Crystal, Space group, System, Method, Result, observed
Zr2Co, I4/mcm, -, revPBE+D3, volume per atom 17.4 Å^3/atom, volume = 18.62 Å³/atom (diffraction)
perovskite NaMgF₃, Pnma, -, vdW-DF-cx, shear modulus of a randomly oriented polycrystal 42.8 GPa; isotropic Young's modulus 106 GPa; effective isotropic Poisson ratio 0.243; C11 131 GPa; C12 38.3 GPa; C13 47.2 GPa, "shear modulus = 46.7 GPa (perovskite, 298 K, Voigt-Reuss-Hill average)"
Be₂C, Fm-3m, -, revTPSS, C33 566 GPa; C44 206 GPa; C66 206 GPa, -
Ti₃O₅(OH)₂, C2/m, -, rVV10, formation energy -2.62 eV per atom, -
La3LuSe6, Pnnm, on the r2SCAN+rVV10 structure, DD-RSH-CAM with spin-orbit coupling, calculated smallest valence-to-conduction band separation at the same k-point 1.04 eV, "band gap = 1.26 eV (powder, diffuse reflectance)"
zinc-blende GaAs, F-43m, -, DFT (PBEsol), static k value 16.2, static permittivity = 12.8 (300 K)
FeB-type MnB, Pnma, -, DFT (PBE), formation energy -0.49 eV per atom, "formation enthalpy = -75.3 kJ/mol, or -0.39 eV/atom (298 K)"
rhombohedral B₄C, -, -, r²SCAN0, volume per atom 7.3 Å^3/atom, -
iridarsenite (IrAs₂), -, -, RPBE, formation energy -0.40 eV per atom, -
wurtzite InN, P63mc, -, DFT-LDA, C33 238 GPa; C44 50.2 GPa; C66 56.9 GPa, "InN (P63mc): C33 = 265 GPa (film, grazing-incidence inelastic x-ray scattering), C44 = 55 GPa (film, grazing-incidence inelastic x-ray scattering), C66 = 58 GPa (film, grazing-incidence inelastic x-ray scattering)"
NiO, Fm-3m, on the r2SCAN+U structure, r²SCAN+U with independent particles and HSE06's gap, high-frequency dielectric constant ε∞ 4.78, electronic permittivity = 5.4
CsSbSe₂, P2₁/c, -, revPBE, volume per atom 42.0 Å^3/atom, volume = 35.65 Å³/atom (diffraction)
Cs₂CdGe₃S₈, P2₁2₁2₁, -, optB88-vdW, formation energy -0.77 eV per atom, -
Mn₃Sn, P6₃/mmc, -, DFT-LDA, a 5.311 Å; unit-cell edge length c 4.184 Å, "a = 5.66, c = 4.53 Å (hexagonal DO19)"
Ni, Fm-3m, -, RPBE, bulk modulus 180 GPa, bulk modulus = 177 GPa (298 K)
YB₆, Pm-3m, -, DFT (r2SCAN), P-wave velocity 8.83 km/s; transverse sound velocity vt 4.75 km/s; θ_Debye 670 K, "Debye temperature = 570 K (diffraction, x-ray)"